Formula	Space group	Case	Theory	Remark	Result	experiment
LaYAl2O6	R32	-	revPBE	-	computed Eg^dir 4.512 eV	-
InAl3O6	R-3	-	r2SCAN+D3(BJ)-ATM	doubtful	harmonic average of the effective mass of holes over crystal directions 1.953 m₀	-
WMoO₆	Pmc2₁, no. 26	-	rev-vdW-DF2	-	conduction-band effective mass 0.80 m₀	-
Ru₂Ni₂GeSi	P6̄m2, no. 187	-	LDA	-	density of states within about 0.2 eV of the Fermi energy 0.797 states/eV per atom	-
Sr₂OsGeO₆	Fm3̄m, no. 225	-	revPBE	-	total magnetic moment per atom 0.21 Bohr magnetons per atom	-
Sn₂GeTe₃	P3̄m1, no. 164	+3.6% shear deformation between [11̄00] and [0001]	r2SCAN	-	computed E_gap 0.00 eV	-
Al2PSb	R3m	-1.5% biaxial strain in the (10-10) plane	PET-OMAD-S (machine-learned potential)	-	energy relative to the unstrained structure 4.062 meV/atom; mean in-plane stress σ∥ (positive = tensile) -1.785 GPa	-
MoRe	R3̄m, no. 166	-	PW91	-	density of states within about 0.2 eV of the Fermi energy 0.924 states/eV per atom; average Fermi velocity 6.333 10⁵ m/s	-
low cristobalite (SiO₂)	-	+2.25% shear deformation between [001] and [100]	LDA	-	computed Eg^dir 5.488 eV	unstrained SiO2 (P42/mnm): optical gap = 8.75 eV (single crystal, 290 K, optical absorption threshold)
Na₅SrCaP₃	I4̄m2, no. 119	-	revPBE+D3(BJ)	doubtful: it includes the strain energy of another functional's geometry	E_form -0.54 eV/atom	-
VTaCSi	R3m, no. 160	[0001] axis strained uniaxially by -2%	PBE	-	length of lattice vector a 3.062 angstrom; lattice parameter c 19.09 angstrom; theoretical density 8.740 g cm⁻³; average nearest-neighbor distance 2.223 angstrom; shortest C–neighbor distance in the first coordination shell 2.036 angstrom; longest C bond length in the first coordination shell 2.170 angstrom	-
Sn₄S₂TeSe	Pm, no. 6	(001) in-plane biaxial strain of +2.4%	mBJ	doubtful	conduction-band effective mass 0.37 m₀	-